* green phase BaCuDy2O5: r2SCAN+U a-axis lattice constant 12.157 Å, unit-cell parameter b 5.659 Å, c-axis length 7.138 Å; vs observed: a = 12.248, b = 5.66, c = 7.173 Å (diffraction, on the paper's own axes)
* YbAgGe in P-62m: HSEsol a-axis lattice constant 6.995 Å, c-axis length 4.380 Å; vs observed: a = 7.05, c = 4.14 Å (ZrNiAl type, 298 K)
* NaCl-type SeSr: r2SCAN0 a-axis lattice constant 6.259 Å; vs observed: a = 6.246 Å (rock salt)
* SbTeI in C2/m: PBE a-axis lattice constant 15.062 Å, unit-cell parameter b 4.302 Å, c-axis length 9.821 Å, unit-cell angle β 131.43 degrees; vs observed: a = 13.698, b = 4.229, c = 9.191 Å (monoclinic, single crystal, single-crystal XRD, on the paper's own axes)
* Ge3Mo5 in P6_3/mcm, hexagonal: r2SCAN a-axis lattice constant 7.427 Å, c-axis length 5.122 Å
* EuP2Zn2 in P-3m1, trigonal: BLYP a-axis lattice constant 4.181 Å, c-axis length 7.038 Å; vs observed: a = 4.086, c = 7.006 Å (single crystal, 293 K, single-crystal XRD)
* carlinite (STl2): MS2 a-axis lattice constant 12.220 Å, c-axis length 18.012 Å; vs observed: a = 12.12, c = 18.175 Å (X-ray diffraction)
* Cs2ZnGe3Te8 in P212121: r2SCAN+D4 a-axis lattice constant 8.221 Å, unit-cell parameter b 13.465 Å, c-axis length 18.974 Å; vs observed: a = 8.134, b = 13.114, c = 18.826 Å (293 K, diffraction, on the paper's own axes)
* AlB2-type TaB2 in P6/mmm: LDA a-axis lattice constant 3.065 Å, c-axis length 3.264 Å; vs observed: a = 3.078, c = 3.265 Å (AlB2 type)
* Ruddlesden-Popper O4Sr2Ti: MS2 a-axis lattice constant 3.885 Å, c-axis length 12.583 Å; vs observed: a = 3.88, c = 12.6 Å (K2NiF4 type, X-ray diffraction)
* Er2CdS4 in Fd-3m: r2SCANh a-axis lattice constant 11.144 Å; vs observed: a = 11.1 Å (experimental value from ICSD)
* alpha-Mg3Sb2: vdW-DF-cx a-axis lattice constant 4.563 Å, c-axis length 7.226 Å; vs observed: a = 4.57, c = 7.23 Å (La2O3 type (D5_2))
* O'3-NaNiO2: LAK a-axis lattice constant 5.400 Å, unit-cell parameter b 2.848 Å, c-axis length 5.579 Å, unit-cell angle β 111.38 degrees; vs observed: a = 5.319, b = 2.845, c = 5.583 Å (Rietveld refinement of powder X-ray and neutron diffraction, on the paper's own axes)
* cubic Rb2S: rev-vdW-DF2 a-axis lattice constant 7.723 Å; vs observed: a = 7.65 Å (antifluorite)
* ferroelectric LiO3Ta: r2SCAN+D3 a-axis lattice constant 5.113 Å, c-axis length 13.762 Å; vs observed: a = 5.154, c = 13.781 Å (single crystal, 298 K, congruent composition)
* Ni3Sn4 in C2/m, monoclinic: optB86b-vdW a-axis lattice constant 12.206 Å, unit-cell parameter b 4.062 Å, c-axis length 5.237 Å, unit-cell angle β 105.11 degrees; vs observed: a = 12.214, b = 4.06, c = 5.219 Å (diffraction, on the paper's own axes)
* Ba2ClCsS4Sn in P2_1/c, monoclinic: RPBE a-axis lattice constant 10.200 Å, unit-cell parameter b 9.242 Å, c-axis length 13.144 Å, unit-cell angle β 91.50 degrees
* Tl4PbTe3 in I4/mcm: r2SCAN a-axis lattice constant 8.959 Å, c-axis length 13.329 Å; vs observed: a = 8.84, c = 13.06 Å (tetragonal)
* CaGa2O4 in Pna2_1, orthorhombic: HSEsol a-axis lattice constant 10.253 Å, unit-cell parameter b 7.675 Å, c-axis length 9.072 Å; vs observed: a = 10.189, b = 7.725, c = 9.032 Å (diffraction, on the paper's own axes)
* Cd4P2I3 in Pbca: r2SCAN0 a-axis lattice constant 12.678 Å, unit-cell parameter b 12.990 Å, c-axis length 12.766 Å; vs observed: a = 12.654, b = 12.89, c = 12.725 Å (diffraction, on the paper's own axes)
* rock salt CTa in Fm-3m, cubic: PBE a-axis lattice constant 4.475 Å; vs observed: a = 4.455 Å (rock-salt (B1), most probable value of several determinations)
* FeB-type PtY: BEEF-vdW a-axis lattice constant 7.062 Å, unit-cell parameter b 4.571 Å, c-axis length 5.609 Å
* Sc5Sn3 in P6_3/mcm, hexagonal: BLYP a-axis lattice constant 8.530 Å, c-axis length 6.212 Å; vs observed: a = 8.35, c = 6.055 Å (diffraction)
* cubic Laves phase HfMo2: HSE06 a-axis lattice constant 7.527 Å; vs observed: a = 7.55 Å (diffraction)